Calculated properties

formula, space group, system, method, remark, result, experiment
Ga5Al3N6As2, No. 8, -, PET-OMat-S (machine-learned potential), -, volume 14 A^3/atom, -
Ba4PbO5, No. 87, -, HSE, doubtful, direction-averaged hole mass mh (harmonic mean) 0.717 m0, -
Hf4O5, I4/m, -, WC, -, calculated band gap 0.0 eV, -
Pb3O4, Pbam, -0.5% biaxial strain in the (001) plane, r2SCAN+rVV10, -, volume 16 A^3/atom, "unstrained Pb3O4 (P42/mbc): volume = 18.20 Å³/atom (293 K, diffraction)"
In3Al2P4Sb, No. 160, -, SevenNet-l3i5 (machine-learned potential), -, stiffness matrix element C44 31.24 GPa; νH 0.269; Vickers hardness predicted by an empirical model 5.158 GPa; polycrystalline longitudinal sound velocity 5.122 km s⁻¹; S-wave velocity of the polycrystalline material 2.880 km s⁻¹; θD^el 322.2 K, -
keatite (SiO2), P43212, -1.5% uniaxial strain along [001], GGA-PBEsol, -, mean strain normal to the load axis 0.231 %, -
Hf2Ni2AlAs, No. 122, uniaxially strained by +1% along [001], DD-r2SCANH, -, calculated lowest direct band-gap energy E_dir 0.852 eV, -
RuAl2, No. 139, uniaxially strained by +2% along [110], AM05, -, energy difference ΔE with respect to the unstrained lattice 5.116 meV atom⁻¹; uniaxial tensile stress (negative in compression) 5.974 GPa, -
Lu2NbVO8, C2, at 1.5 GPa, HSE, -, strong-absorption onset (α = 10 μm⁻¹) 4.570 eV; reflectance at 589 nm 15.72 %; refractive index n (λ = 589 nm) 2.314; optical extinction coefficient at a wavelength of 589 nm 0.000; refractive index n (λ = 193 nm) 2.825; optical extinction coefficient at a wavelength of 193 nm 1.051, -
TaPt6Ga, No. 38, -, MACE-MPA-0 (machine-learned potential), -, heat of formation -0.6 eV/atom, -
C17H13F3O5S, P-1, at 2 GPa, r2SCAN+D3(BJ), -, volume 9 A^3/atom, "C17H13F3O5S (P-1) at ambient pressure: volume = 10.85 Å³/atom (273 K, diffraction)"
Y2Ga4ScAlN8, No. 38, uniaxially strained by -1% along [001], DD-r2SCANH, -, strong-absorption onset (α = 10 μm⁻¹) 4.302 eV; reflectance at 589 nm 17.03 %; refractive index n (λ = 589 nm) 2.405; optical extinction coefficient at a wavelength of 589 nm 0.000; refractive index n (λ = 193 nm) 2.911; optical extinction coefficient at a wavelength of 193 nm 1.562, -
monoclinic niobium ditelluride, -, uniaxially strained by +1.5% along [010], r²SCAN, -, a-axis lattice constant 14.95 Å; b 3.749 Å; c lattice constant 9.589 Å; calculated density 6.945 g cm⁻³; mean NN distance 2.752 Å; minimum first-shell coordination distance d_min of Nb 2.675 Å, "NbTe2 (C2/m): a = 19.321, b = 3.634, c = 9.308 Å (295 K, powder XRD, on the paper's own axes); unstrained NbTe2 (C2/m): density = 7.6 g/cm³"
Sn3ZnO4, No. 38, -, vdW-DF3-opt2, -, calculated lowest direct band-gap energy E_dir 1.987 eV, -
HfZr2S3Se3, No. 8, -, r2SCAN+D3(BJ), doubtful, conduction-band effective mass 0.62 m0, -
high-pressure cubic palladium(II) fluoride, -, -, v2-sregTM, -, calculated band gap 0.0 eV, -
Sn4Se3Te, -, sheet, GGA-PBEsol, -, calculated lowest direct band-gap energy E_dir 0.546 eV, -
montroydite (HgO), Pnma, -2.4% biaxial strain in the (010) plane, LMBJ, doubtful: the result may have an error that comes from the set-up or the analysis, direction-averaged hole mass mh (harmonic mean) 2.610 m0, -
orthorhombic barium disilicide, -, -, HSE, -, calculated band gap 1.4 eV, band gap = 1.3 eV
LaCoGa6, P4/mmm, -, vdW-DF-cx, -, volume 18 A^3/atom, -
Ca4AgAu2Bi, No. 166, -, PET-OMat-S (machine-learned potential), -, heat of formation -0.7 eV/atom, -
Sn3S2Se4, No. 164, "P-3m1 site ordering, fraction of unlike pairs = 33%", r2SCAN+D3(BJ), -, a-axis lattice constant 3.771 Å; c lattice constant 18.39 Å; calculated density 5.398 g cm⁻³; mean NN distance 2.655 Å, -
Cu3Ag, No. 25, -, r²SCAN, -, heat of formation 0.1 eV/atom, -
Co2NiIn, No. 123, -, PBEsol+DMFT, -, calculated band gap 0.0 eV, -
PtPdHgIn, No. 47, 12 GPa, GGA-PBEsol, -, calculated band gap 0.0 eV, -
BeCaTe2, No. 122, -, HSE, -, "calculated density 4.388 g cm⁻³; mean NN distance 2.612 Å; a-axis lattice constant 7.060 Å; c lattice constant 9.239 Å; ⟨dNN⟩ (Ca site, 4-fold coordination) 3.121 Å", -
CuHf, No. 221, -, DFT-LDA, -, bulk modulus K 167 GPa, -
tetragonal strontium cobalt tungstate, -, -, GGA-PBEsol, -, volume 12 A^3/atom, Sr2CoWO6 (P21/c): volume = 12.39 Å³/atom (diffraction)
ScTiPbN, No. 187, -, GGA-PBEsol, -, bulk modulus K 124 GPa, -
MgCd3TeSe3, No. 160, -, GGA-PBEsol, doubtful, static dielectric constant 10, -
Ti5Co, No. 65, -, HSE, doubtful: it includes the strain energy of another functional's geometry, heat of formation 0.0 eV/atom, -
Zn5Mn2Sb, No. 107, -, HSE, not the ground state; doubtful: it includes the strain energy of another functional's geometry, heat of formation 0.1 eV/atom, -